Computed values

r2SCAN gives AgBaSeF (No. 129) (uniaxial strain ∥ [100]: +2%) a volume of 22.6 Å³/atom. OFR2 gives AuPtHf2 (No. 65) a volume of 18.3 Å³/atom. LDA predicts that AsS2 (No. 12) has a volume of 19.7 Å³/atom. r2SCAN predicts that TaRhGe (F-43m) has a volume of 17.5 Å³/atom. LDA predicts that ZnPb3SeTe3 (No. 6) has a volume of 32.8 Å³/atom. r2SCAN gives MoIr2Al (P4/mmm) a volume of 14.1 Å³/atom. MACE-MPA-0 (machine-learned potential) predicts that SnOs2MnSc2 (No. 164) has a volume of 16.7 Å³/atom. PET-OMAD-S (machine-learned potential) gives Sn2RuIrCa (No. 119) a volume of 21.4 Å³/atom. AM05 gives Cu2V3 (No. 139) (at 9 GPa) a volume of 11.8 Å³/atom. Measurements on unstrained SiO2 (P3121) find a volume of 12.56 Å³/atom (diffraction). BKS (force field) predicts that β-cristobalite SiO2 (No. 122) (under biaxial strain of +1.6% in the (001) plane) (remark: doubtful) has a volume of 17.1 Å³/atom. Measurements on Al (Fm-3m) find a volume of 16.41 Å³/atom (diffraction). EAM (force field) gives body-centered cubic Al a volume of 15.6 Å³/atom. SOGGA predicts that Ga3CdSc2 (No. 156) has a volume of 18.1 Å³/atom. PET-OMat-S (machine-learned potential) predicts that Al3Mn2Hf2 (No. 191) (remark: not the ground state) has a volume of 16.3 Å³/atom. SOGGA predicts that Al2Mo3V3C4 (No. 164) has a volume of 11.4 Å³/atom. r2SCAN predicts that LiO8 (Cm) has a volume of 10.3 Å³/atom. Experimentally, Mg2CaSb2 (P-3m1) has a volume of 28.51 Å³/atom (diffraction). PBEsol gives Mg2CaSb2 (No. 12) a volume of 27.9 Å³/atom. r2SCAN predicts that Pb2MgSSe2 (No. 164) has a volume of 25.5 Å³/atom. LDA predicts that In4GaP2As3 (No. 44) (under biaxial strain of +2% in the (001) plane) has a volume of 25.8 Å³/atom. vdW-DF-C09 gives CaKI2Br (No. 63) a volume of 35.7 Å³/atom. Experimentally, Sb2Te3 (R-3m) has a volume of 31.24 Å³/atom (diffraction). vdW-DF2 predicts that tellurantimony (Sb2Te3) has a volume of 37.9 Å³/atom. r2SCAN gives LiRhS2 (P-3m1) a volume of 15.6 Å³/atom. HSE12 gives PbSnIn8 (No. 12) a volume of 27.1 Å³/atom. SevenNet-l3i5 (machine-learned potential) gives Ir6Y2B (No. 225) a volume of 15.7 Å³/atom. r2SCAN gives AlGaP2 (No. 10) a volume of 20.8 Å³/atom. PBEsol gives TaFePtPd (I-4m2) (+2% biaxial strain in the (001) plane) a volume of 14.5 Å³/atom. SOGGA predicts that NaCuZnSnSe4 (I-4) has a volume of 25.0 Å³/atom. Experimentally, unstrained Co2Zr (Fd-3m) has a volume of 13.89 Å³/atom (diffraction). TM predicts that cubic Laves phase Co2Zr (uniaxial strain ∥ [001]: -0.8%) has a volume of 13.2 Å³/atom. PBEsol gives Hf3ZrGe4 (Cm) a volume of 17.9 Å³/atom. r2SCAN+rVV10 gives Cu2Bi2O2SSe (P4mm) a volume of 16.4 Å³/atom. PBEsol gives Mg2SSe (No. 115) a volume of 24.3 Å³/atom. r2SCAN predicts that Mg2Cd3SSe4 (Imm2) has a volume of 27.1 Å³/atom. LAK predicts that ZnCoLa (No. 187) (remark: doubtful: a missing or small moment may come from starting with too little spin, or none) has a volume of 22.0 Å³/atom.